| compound | space group | case | lab value | method | remark | result |
|---|---|---|---|---|---|---|
| polar orthorhombic (Pca21) Hf0.75Zr0.25O2 with Gd on 12.5% of the cation sites and compensating vacancies on 3.12% of the O sites | - | stress-free, one quasi-random Hf21Zr7Gd4O62 cell | - | DFT-PBEsol | not checked against measurements | unit-cell edge length a 5.255 Å; lattice parameter b 5.071 Å; c 5.120 Å |
| wurtzite Al0.67Sc0.33N alloyed with Ca and Ti at 8.33% and 8.33% of the cation sites, respectively | - | stress-free, one quasi-random Al24Sc16Ti4Ca4N48 cell | - | r2SCAN+rVV10 | not checked against measurements | unit-cell edge length a 3.356 Å; c 4.972 Å |
| BaZrO3 perovskite, Ba site shared with 1 Bi and 1 K per 8 formula units | - | lowest arrangement found, stress-free, space group Pm, pseudocubic axes a ≤ b ≤ c | - | DFT (LDA) | not checked against measurements | unit-cell edge length a 4.118 Å; b 4.146 Å; lattice constant c 4.158 Å; volume per formula unit 70.97 Å³; mean interoctahedral B–X–B bond angle 169.5 °; largest absolute difference between a cell angle and 90° 0.3 ° |
| wurtzite GaN with Be on 4.17% of the cation sites and Si on 4.17% of the cation sites | - | stress-free, one quasi-random Ga44Be2Si2N48 cell | - | r2SCAN+rVV10 | not checked against measurements | unit-cell edge length a 3.153 Å; c 5.135 Å |
| rock salt Al0.67Sc0.33N with Zn on 8.33% of the cation sites and O on 8.33% of the anion sites | - | stress-free, one quasi-random Al28Sc16Zn4N44O4 cell | - | DFT-PBEsol | not checked against measurements | unit-cell edge length a 4.232 Å |
| cubic platinum dialuminide | Fm-3m, cubic | - | a = 5.91 Å (fluorite, 298 K) | DFT-r2SCAN | - | lattice parameter along the a axis 5.906 Å |
| h-BN-like bulk Al0.67Sc0.33N (layers kept flat) with 2.08% cation-site Si and 2.08% anion-site C substitution | - | stress-free, one quasi-random Al31Sc16SiCN47 cell | - | r2SCAN+rVV10 | not checked against measurements | unit-cell edge length a 3.422 Å; c 4.301 Å |
| perovskite BaZrO3 with 1 Ca substituting for Zr and 1 O vacancy per 8 formula units | - | lowest arrangement found, stress-free, space group Pm, pseudocubic axes a ≤ b ≤ c | - | DFT (LDA) | not checked against measurements | unit-cell edge length a 4.142 Å; b 4.155 Å; lattice constant c 4.178 Å; volume per formula unit 71.91 Å³; mean interoctahedral B–X–B bond angle 167.9 °; largest absolute difference between a cell angle and 90° 0.2 ° |
| polar orthorhombic Hf0.5Zr0.5O2 (space group Pca2_1) with 3.12% of the cations replaced by Sc and 1.56% of the anions replaced by F | - | stress-free, one quasi-random Zr16Hf15ScO63F cell | - | DFT (LDA) | not checked against measurements | unit-cell edge length a 5.196 Å; lattice parameter b 4.996 Å; c 5.017 Å |
| zinc and titanium co-doped Al0.67Sc0.33N, hexagonal BN-like polymorph with planarity enforced, 8.33% and 8.33% of cation sites respectively | - | stress-free, one quasi-random Al24Sc16Ti4Zn4N48 cell | - | DFT (LDA) | not checked against measurements | unit-cell edge length a 3.428 Å; c 4.275 Å |
| cubic rhodium silicide | P213, cubic | B20 structure | a = 4.675 Å | DFT-PBEsol | - | lattice parameter along the a axis 4.674 Å |
| rocksalt-structured AlN with 16.7% of its cation sites taken by Li and 16.7% by Ta | - | stress-free, one quasi-random Al32Li8Ta8N48 cell | - | DFT-r2SCAN | not checked against measurements | unit-cell edge length a 4.143 Å |
| zinc blende Al0.75Sc0.25N with C on 4.17% of the anion sites and O on 4.17% of the anion sites | - | stress-free, one quasi-random Al36Sc12C2N44O2 cell | - | r2SCAN+rVV10 | not checked against measurements | unit-cell edge length a 4.497 Å |
| dysprosium-doped zinc blende GaN, 4.17 at.% on the cation sublattice | - | stress-free, one quasi-random Ga46Dy2N48 cell | - | DFT (LDA) | not checked against measurements | unit-cell edge length a 4.487 Å |
| Pca2₁ Hf0.5Zr0.5O2 with Sc on 9.38% and P on 9.38% of the cation sites | - | stress-free, one quasi-random Hf13Zr13Sc3P3O64 cell | - | DFT-r2SCAN | not checked against measurements | unit-cell edge length a 5.312 Å; lattice parameter b 5.022 Å; c 5.070 Å |
| perovskite SrHfO3 with 1 Hf replaced by C in a supercell of 8 formula units | - | stress-free, space group P1, pseudocubic axes a ≤ b ≤ c | - | r2SCAN+rVV10 | not checked against measurements | unit-cell edge length a 4.063 Å; b 4.068 Å; lattice constant c 4.079 Å; volume per formula unit 67.40 Å³; mean interoctahedral B–X–B bond angle 155.6 °; largest absolute difference between a cell angle and 90° 0.9 ° |
| rocksalt-structured ZnO with 16.7% of its cation sites taken by Na and 16.7% by Ga | - | stress-free, one quasi-random Zn32Na8Ga8O48 cell | - | DFT (LDA) | not checked against measurements | unit-cell edge length a 4.235 Å |
| rutile TiO2 with 2 Ga for Ti and 1 O vacancy in 8 formula units | - | lowest arrangement found, (101) film clamped to the lattice of SnO2, space group P1, the ideal rutile cell's axes | - | r2SCAN+rVV10 | not checked against measurements; for one orientation of the dopants; the film keeps a shear from its dopants' order | unit-cell edge length a 4.711 Å; b 4.748 Å; lattice constant c 2.955 Å |
| hexagonal hafnium diboride | P6/mmm, hexagonal | AlB2-type structure | a = 3.142, c = 3.477 Å (AlB2 type) | DFT-r2SCAN | - | lattice parameter along the a axis 3.136 Å; lattice constant c 3.482 Å |
| Sr+Hf co-substituted GaN in the zinc blende structure (cation site fractions: Sr 8.33%, Hf 8.33%) | - | stress-free, one quasi-random Ga40Sr4Hf4N48 cell | - | DFT-PBEsol | not checked against measurements | unit-cell edge length a 4.610 Å |
| Li+Hf co-substituted AlN in the zinc blende structure (cation site fractions: Li 8.33%, Hf 16.7%) | - | stress-free, one quasi-random Al36Hf8Li4N48 cell | - | r2SCAN+rVV10 | not checked against measurements | unit-cell edge length a 4.477 Å |
| orthorhombic YCoGe2 | Cmcm, orthorhombic | - | - | DFT-PBEsol | - | lattice parameter along the a axis 4.0867 Å; b 16.3576 Å; lattice constant c 4.108 Å |
| zinc blende Al0.67Sc0.33N with Ca on 4.17% of the cation sites and Hf on 4.17% of the cation sites | - | stress-free, one quasi-random Al28Sc16Hf2Ca2N48 cell | - | r2SCAN+rVV10 | not checked against measurements | unit-cell edge length a 4.588 Å |
| rocksalt-structured AlN with 8.33% of its cation sites taken by Mg and 8.33% by Ge | - | stress-free, one quasi-random Al40Mg4Ge4N48 cell | - | DFT-r2SCAN | not checked against measurements | unit-cell edge length a 4.071 Å |
| Ruddlesden-Popper Sr4Ti3O10 with 1 La for Sr and 1 Na for Sr in 2 formula units | - | lowest arrangement found, stress-free, space group P1, the ideal Ruddlesden-Popper cell's axes a ≤ b | - | DFT-PBEsol | not checked against measurements; the Ruddlesden-Popper cell can't hold tilts that may lower it | unit-cell edge length a 3.869 Å; b 3.872 Å; lattice constant c 28.059 Å; volume per formula unit 210.22 Å³; mean interoctahedral B–X–B bond angle 169.2 °; largest absolute difference between a cell angle and 90° 0.1 ° |
| rocksalt-structured AlN with 25% of its cation sites taken by Mg and 25% by Ge | - | stress-free, one quasi-random Al24Mg12Ge12N48 cell | - | DFT (LDA) | not checked against measurements | unit-cell edge length a 4.106 Å |
| anatase TiO2 with 1 Bi for Ti and 1 F for O in 16 formula units | - | lowest arrangement found, stress-free, space group Pm, the ideal anatase cell's axes a ≤ b | - | DFT-PBEsol | not checked against measurements; functionals give different space groups | unit-cell edge length a 3.785 Å; b 3.786 Å; lattice constant c 9.927 Å; volume per formula unit 35.56 Å³; largest absolute difference between a cell angle and 90° 0.2 ° |
| Zn+Ge co-substituted GaN in the zinc blende structure (cation site fractions: Zn 12.5%, Ge 12.5%) | - | stress-free, one quasi-random Ga36Zn6Ge6N48 cell | - | r2SCAN+rVV10 | not checked against measurements | unit-cell edge length a 4.492 Å |
| zinc and titanium co-doped Al0.67Sc0.33N, hexagonal BN-like polymorph with planarity enforced, 2.08% and 2.08% of cation sites respectively | - | stress-free, one quasi-random Al30Sc16TiZnN48 cell | - | DFT-PBEsol | not checked against measurements | unit-cell edge length a 3.439 Å; c 4.280 Å |
| ZnTe | F-43m | - | a = 6.103 Å (cubic) | RPBE | - | lattice parameter along the a axis 6.266 Å |
| anatase TiO2 with 1 La for Ti and 1 P for Ti in 16 formula units | - | lowest arrangement found, stress-free, space group P1, the ideal anatase cell's axes a ≤ b | - | DFT (LDA) | not checked against measurements | unit-cell edge length a 3.707 Å; b 3.820 Å; lattice constant c 9.737 Å; volume per formula unit 34.47 Å³; largest absolute difference between a cell angle and 90° 0.2 ° |
| SrZrO3 perovskite, Sr site shared with 1 La and 1 K per 8 formula units | - | lowest arrangement found, stress-free, space group Pm, pseudocubic axes a ≤ b ≤ c | - | r2SCAN+rVV10 | not checked against measurements | unit-cell edge length a 4.098 Å; b 4.098 Å; lattice constant c 4.109 Å; volume per formula unit 69.01 Å³; mean interoctahedral B–X–B bond angle 156.1 °; largest absolute difference between a cell angle and 90° 0.4 ° |